Simulation summary

Ga4BAs5 (I-4m2) | DFT (LDA) | calculated lowest direct band-gap energy E_dir: 0.371 eV
SrAl2S4 (I422) | DFT-HSE06 | calculated lowest direct band-gap energy E_dir: 5.033 eV
InAl2N3 (P3m1), uniaxially strained by +1.5% along [0001] | DFT (LDA) | calculated lowest direct band-gap energy E_dir: 1.106 eV
Ga4PAs3 (Pm) | DFT-HSE06 | calculated lowest direct band-gap energy E_dir: 1.579 eV [observed: Ga4PAs3 (alloy, F-43m): band gap = 1.72 eV (film, photoluminescence)]
InAlPSb (Pmm2) | GW (G0W0 from r²SCAN) | calculated lowest direct band-gap energy E_dir: 1.018 eV
Cs2Y2MgCdSe6 (Amm2), using the Cs2Y2MgZnSe6 cell parameters | DFT-HSE06 | calculated lowest direct band-gap energy E_dir: 3.318 eV
caesium tellurite (P321) | DD-r²SCANH | calculated lowest direct band-gap energy E_dir: 6.551 eV
galena (PbS) (Fm-3m), +3% uniaxial strain along [110], other dimensions held | HSEsol | calculated lowest direct band-gap energy E_dir: 0.788 eV [observed: unstrained PbS (rocksalt, Fm-3m): smallest direct gap = 0.41 eV (300 K, direct)]
Ge2P2Te5 (P-3m1) | rVV10 | calculated lowest direct band-gap energy E_dir: 0.268 eV
ScSeF (C2/m), +2.25% biaxial strain in the (001) plane | HSE06+D3 | calculated lowest direct band-gap energy E_dir: 2.811 eV | total energy per atom referenced to zero strain: 6.434 meV per atom | ⟨σ_∥⟩ (tension positive): 2.710 GPa
GeSiC2 (P-6m2), uniaxially strained by +1% along [1-100] | HSE06+D3(BJ) | calculated lowest direct band-gap energy E_dir: 2.405 eV
Sc2Ga2AlAs5 (I-4m2) | DFT-HSE06 | calculated lowest direct band-gap energy E_dir: 1.490 eV | hole eff. mass (directional harmonic avg.): 0.548 m_0